{"formula": "orthorhombic GeS2", "sg": "Fdd2", "xc": "DFT (LDA)", "calculated band gap [eV]": 2.1, "lab value": "GeS2 (phase not stated): band gap = 3.4 eV"}
{"formula": "Ag2InAl3", "sg": "Fmm2", "xc": "DFT-PBEsol", "calculated band gap [eV]": 0.0}
{"formula": "rhombohedral SbI3", "sg": "R-3", "case": "+1% biaxial strain parallel to (0001)", "xc": "PBE+D3", "calculated band gap [eV]": 2.0, "lab value": "unstrained SbI3 (R-3): band gap = 2.1 eV (single crystal, 295 K, optical absorption)"}
{"formula": "CdSnO2", "sg": "P4mm", "xc": "hybrid DFT (HSE06)", "calculated band gap [eV]": 1.1}
{"formula": "In2CS", "sg": "P3m1", "case": "+2% biaxial strain parallel to (0001), zero out-of-plane strain", "xc": "DFT (LDA)", "calculated band gap [eV]": 0.0}
{"formula": "W4S3Se5", "sg": "Cm", "xc": "PBE0@PBE", "calculated band gap [eV]": 1.9}
{"formula": "Bi2RuFeO6", "sg": "R3", "case": "-1% biaxial strain in the (0001) plane", "xc": "DFT-PBEsol", "calculated band gap [eV]": 0.0}
{"formula": "HfSnSi2O8", "sg": "I-4m2", "case": "+2% biaxial strain parallel to (110), zero out-of-plane strain", "xc": "DFT-PBEsol", "calculated band gap [eV]": 2.4}
{"formula": "BaSrHf2O6", "sg": "P4/mmm", "case": "-1.6% biaxial strain in the (110) plane", "xc": "PBE0@PBE", "calculated band gap [eV]": 6.2}
{"formula": "Pt3S4", "sg": "Fd-3m", "case": "on the lattice of Ni3S4", "xc": "DFT-PBEsol", "calculated band gap [eV]": 0.4}
{"formula": "B20 RuSi", "xc": "GW (G0W0@PBE)", "remark": "doubtful: the step to a band edge, which was taken from another method's bands, may not hold here", "calculated band gap [eV]": 0.3, "lab value": "band gap = 0.26 eV (electrical transport)"}
{"formula": "InGa3PAs3", "sg": "Pmm2", "case": "+3% [010] uniaxial strain, lateral dimensions fixed", "xc": "HSE03", "calculated band gap [eV]": 0.5}
{"formula": "CaZnO2", "sg": "I41/amd", "xc": "DFT-PBEsol", "calculated band gap [eV]": 2.5}
{"formula": "FeNi", "sg": "R-3m", "xc": "PW91", "calculated band gap [eV]": 0.0}
{"formula": "GaAlO3", "sg": "R32", "case": "R32 order with 75% unlike pairs", "xc": "DFT (r2SCAN)", "calculated band gap [eV]": 4.8, "lab value": "GaAlO3 (alloy, R-3c): band gap = 6.45 eV (film, XPS energy-loss onset)"}
{"formula": "zinc-blende GaP", "xc": "r2SCAN+D3(BJ)", "calculated band gap [eV]": 1.9, "lab value": "band gap = 2.25 eV (p-type)"}
{"formula": "Hg5Se4Te", "sg": "I-4m2", "xc": "DFT-PBEsol", "calculated band gap [eV]": 0.0}
{"formula": "wurtzite AlP", "sg": "P63mc", "xc": "GW (G0W0@PBE)", "calculated band gap [eV]": 2.8, "lab value": "AlP (F-43m): band gap = 2.45 eV (300 K)"}
{"formula": "CaF2-type CoSi2", "case": "at 10 GPa", "xc": "DFT-PBE", "calculated band gap [eV]": 0.0}
{"formula": "Ta2Mo3Co3", "sg": "Amm2", "case": "at 9 GPa", "xc": "DFT-PBEsol", "calculated band gap [eV]": 0.0}
{"formula": "Mg3Zn3STe5", "sg": "P3m1", "xc": "DFT (r2SCAN)", "calculated band gap [eV]": 1.9}
{"formula": "GeSiO4", "sg": "I-4", "xc": "PBE0@PBE", "calculated band gap [eV]": 7.6}
{"formula": "MgCd2Se3", "sg": "P63mc", "xc": "DFT (r2SCAN)", "calculated band gap [eV]": 1.6}
{"formula": "MgGeO2", "sg": "P4mm", "case": "at 1 GPa", "xc": "HSE06@PBE", "calculated band gap [eV]": 2.1}